Computed values

MnMgO3 (No. 63) / DFT (r2SCAN) (remark: not the ground state) / maximum local spin moment: 2.605 μ_B [expt.: MnMgO3 (R-3): ordered moment 2.527 μB (for Mn, 3 K, powder neutron diffraction)]
PtS2 (R-3m) / DFT-LDA / cell volume per atom: 21.3 Å^3/atom [expt.: PtS2 (P-3m1): volume 18.26 Å³/atom (diffraction)]
NiZr2S4 (No. 8), -3% uniaxial strain along [010] / SevenNet-0 (machine-learned potential) / cell volume per atom: 19.3 Å^3/atom
SnGe7SeTe7 (No. 8) / DFT (PBEsol) / E_f: -0.13 eV per atom
V2TaSi6 (No. 21), at 7.5 GPa / DFT (r2SCAN) / mean density of states in a window of roughly ±0.2 eV centred on EF: 0.438 states/eV per atom
CrPt5P (P4/mmm), spins alternating (001) planes / DFT (r2SCAN) / cell volume per atom: 15.1 Å^3/atom
SnCdPb6Se8 (No. 10), -1.5% uniaxial strain along [100] / hybrid DFT (HSE06) / lattice parameter a: 7.363 Å / b-axis length: 4.325 Å / c: 14.33 Å / theoretical density: 7.772 g/cm³ / mean NN distance: 2.981 Å / d_min(Se–first shell): 2.892 Å
HfSe3 (No. 11), -2% biaxial strain in the (001) plane / HSE06+D3(BJ) / calculated minimum direct band gap: 1.080 eV